Calculated properties

At the HSE06 level, Ag2SiSe3 (space group P21/c) shows a shortest center-to-vertex distance in the Si coordination polyhedron of 2.242 angstrom and a longest Si bond length in the first coordination shell of 2.327 angstrom.
At the MACE-MPA-0 (machine-learned potential) level, ScAlCO (space group P63mc) shows an atomic volume of 11.7 Å³/atom. In the lab, ScAlCO (R-3m) shows a volume of 11.55 Å³/atom (293 K, diffraction).